Simulation summary

1. SiSn (P63mc), -1% uniaxial strain along [1-100]: GFN1-xTB (tight binding) (remark: without LO-TO splitting) highest zone-center phonon frequency 363 cm⁻¹
2. wurtzite HgSe, on the lattice of CdSe: SevenNet-0 (machine-learned potential) (remark: without LO-TO splitting) highest zone-center phonon frequency 166 cm⁻¹ [measured: unstrained HgSe (F-43m): highest zone-centre phonon 133 cm⁻¹ (90 K, Raman scattering)]